Crystal  Symmetry  System  Theory  Remark  Computed energy gap [eV]  lab value
Sc3ZnAl2  P4/mmm  (110) surface, 4.6 Å film  HSE06  -  0.0  -
trigonal lead iodide (PbI₂)  P3m1, #156  ultrathin sheet, 4L  rVV10  -  2.1  PbI2 (R-3m): band gap 2.8 eV (film, 2 layers, scanning tunnelling spectroscopy)
monoclinic Sn₂Mg  C2/m, #12  (110) slab, 9.2 Å thick film  r2SCAN  -  0.0  -
baddeleyite-type hafnium oxide  -  (110) slab, 10.8 Å thick film  HSE06  -  5.3  bulk HfO2 (monoclinic, P21/c): band gap 5.8 eV
tetragonal ordered YIn₀.₂Al₀.₈  P4/mmm, #123  -  r2SCAN  -  0.0  -
orthorhombic Al₄NiIrRu₂  Pmm2, #25  -  mBEEF  -  0.0  -
IrLaGeN  -  (100) surface slab, thickness t ≈ 10 Å (ordered-cell indices)  HSE06  -  0.0  -
tetragonal Zn₃PtBa  I4mm, #107  (100) slab, 8.8 Å thick film  HSEsol+SOC  -  0.0  -
HfNb5C4  C2/m  (100) surface, 19.9 Å film  r2SCAN  -  0.0  -
monoclinic SnCoHf₂  P2₁/m, #11  -  HSEsol  -  0.0  -
tetragonal IrFeYSi₂  I4̄m2, #119  -  r2SCAN  -  0.0  -
tetragonal InRh₃Mg₂  P4/mmm, #123  (110) slab, 8.9 Å thick film  HSE06  -  0.0  -
Rh4PtAl5  P4/mmm  (110) surface, 4.2 Å film  r2SCAN  -  0.0  -
tetragonal ZnRu₅Ta₄  P4/mmm, #123  (110) slab, 6.7 Å thick film  r2SCAN+SOC  -  0.0  -
tetragonal AlGa₂Ta  I4/mmm, #139  (100) slab, 15.2 Å thick film  HSE03  -  0.0  -
rhombohedral cobalt(III) chloride (CoCl₃)  R3̄, #148  ultrathin sheet, 3L  r2SCAN+rVV10  -  1.7  -
cubic Pb₃Y  Pm3̄m, #221  -  HSE06  -  0.0  band gap 0 eV (L1_2, a metal, no gap)
tetragonal Ag₃Pt₂  P4₂/m, #84  (001) slab, 8.0 Å thick film  HSE06  -  0.0  -
rhombohedral ordered CdAl₁.₅In₀.₅O₄  R3̄m, #166  -  sX-LDA  -  3.4  -
orthorhombic Au₃Pt  Pmmm, #47  -  HSE06  -  0.0  -
orthorhombic SnMnSb₂O₈  Cmmm, #65  -  LDA  not the ground state  0.0  -
Ag5Sn  C2/m  (010) surface, 8.8 Å film  r2SCAN  -  0.0  -
tetragonal CoRu₅Mo₂  P4/mmm, #123  -  PBEsol  -  0.0  -
tetragonal PtWNb₆  I4/mmm, #139  (100) slab, 4.6 Å thick film  r2SCAN  -  0.0  -